Calculated properties

r²SCAN gives body-centered cubic Li (uniaxially strained by -1.2% along [001]) a density of states N(E) averaged over approximately EF ± 0.2 eV of 0.438 states/eV per atom, a mean magnitude of the group velocity on the Fermi surface of 9.303 10⁵ m/s, a Drude plasma energy ħω_p averaged over directions of 6.959 eV, a bare in-plane plasma frequency ωp,ab of 6.951 eV, a ħω_p,c of 6.973 eV and a ⟨ρλ⟩ (orientational average) of 9.669 10⁻¹⁶ Ω m². In experiments on unstrained Li (Im-3m), the plasma energy is 6.4 eV (Drude fit to optical data).

r²SCAN predicts that BaPdSrZn (space group #160) (using the BaSrPdAl cell parameters) has a bulk resistivity × MFP, c direction of 31.21 10⁻¹⁶ Ω m².

DD-r²SCANH+SOC gives BBaO₃Rb (space group #12) a theoretical direct band gap of 6.647 eV.

PET-OMAD-S (machine-learned potential) gives Ag₃Pd₅ (space group #65) (uniaxially strained by +0.8% along [010]) (remark: without LO-TO splitting) a top zone-centre optical mode of 211 1/cm.

PBEsol gives CuAl (space group P6/mmm) (remark: without LO-TO splitting) a top zone-centre optical mode of 357 1/cm.

r²SCAN predicts that GaBP2 (space group R3m) (+3% biaxial strain in the (0001) plane) has a lowest zone-centre optic mode frequency (negative when imaginary) of 133.4 1/cm, a κl,avg (300 K) of 26.75 W m⁻¹ K⁻¹, an in-plane (⊥ c) lattice thermal conductivity at 300 K of 25.20 W m⁻¹ K⁻¹, a κL,c(300 K) of 29.84 W m⁻¹ K⁻¹ and an orientation-averaged phonon thermal conductivity at 300 K for isotopically pure material of 28.11 W m⁻¹ K⁻¹.

evGW@r²SCAN gives As₂S₃ (space group #62) a theoretical direct band gap of 1.991 eV. When As2S3 (phase not stated) is measured, the smallest direct gap is 2.9 eV (single crystal, 10 K, strong direct-transition edge, optical absorption).

PET-OMat-S (machine-learned potential) predicts that vacancy-ordered double perovskite Cs2ZrBr6 (space group Fm-3m) has a V/N of 39.6 Å³ per atom.

HSE06 predicts that As₅Ga₄In₂P (space group #25) (uniaxially strained by -3.6% along [001]) has a length of lattice vector a of 4.136 angstrom, a b lattice parameter of 12.40 angstrom, a cell length c of 5.592 angstrom, a calculated density of 5.290 g/cm3, a mean distance to the closest neighbouring atom of 2.449 angstrom and a shortest Ga–neighbor distance in the first coordination shell of 2.369 angstrom.

HSE06 gives CaF₆NaRb₂ (space group #225) an isotropic shear modulus μ (Hill approximation) of 7.82 GPa, a Young's modulus (Voigt–Reuss–Hill average) of 21.74 GPa, an elastic stiffness constant C11 of 54.95 GPa, an elastic stiffness constant C12 of 21.99 GPa, an elastic stiffness constant C44 of 4.50 GPa and a ν_VRH of 0.390.

HSE06+D3 gives CaI₆MgV (space group #149) (-1% equibiaxial strain in (0001)) a strain along the (0001) plane normal of 0.552 %.

MACE-MPA-0 (machine-learned potential) predicts that SrNiAuZn (space group R3m) (on the lattice of SrNiCuZn) (remark: without LO-TO splitting) has a top zone-centre optical mode of 222 1/cm.